AgCaCrF6 (P-31c)
functional: r²SCAN+U
computed lowest direct bandgap: 3.55 eV

Y4AsP2 (C2/c)
functional: r²SCAN
total DOS at the Fermi energy: 0.372 per eV per atom

AgAuS (C2/c)
functional: HSE06
computed lowest direct bandgap: 1.74 eV

Fe5 Na3 O8 (P-4, no. 81)
functional: r²SCAN
net magnetization: 0.19 μ_B/atom

Pd1 Pt2 U1 (P4/mmm, no. 123)
functional: r²SCAN+rVV10
maximum local moment m$_{max}$: 2.03 μ_B
J$_{s}$: 0.37 T
Fermi-level spin polarization magnitude: 92 %
magnetic energy difference ΔE = E$_{other}$ − E$_{FM}$ (lowest-energy other order): 26 meV per magnetic atom

Li1 Pd6 Tb1 (Fm-3m, no. 225)
functional: r²SCAN
crystal density: 10.44 g/cm^3
energy above the convex hull of competing phases: 73 meV/atom
total DOS at the Fermi energy: 0.76 per eV per atom

Br1 Cl4 Sb1 (Pmmn, no. 59)
functional: r²SCAN+D4
formation enthalpy: -0.78 eV per atom

As1 Mn2 Na1 Te1 (P4mm, no. 99)
functional: HSE06
computed E$_{gap}$: 1.53 eV

AgZn2BS4 (I-4)
functional: HSE06
computed lowest direct bandgap: 2.84 eV

Ag3 K1 Se2 (C2/m, no. 12)
functional: r²SCAN
volume: 24.2 Å³/atom
experiment: volume = 23.98 Å³/atom (diffraction)

S4 Ta1 Tl3 (P-43m, no. 215)
functional: HSEsol
computed lowest direct bandgap: 4.13 eV
crystal density: 3.50 g/cm^3
energy above the convex hull of competing phases: 67 meV/atom
experiment: S4 Ta1 Tl3 (I-43m): band gap = 2.6 eV

Au2 S2 Sb1 (C2/m, no. 12)
functional: HSE06
computed lowest direct bandgap: 1.63 eV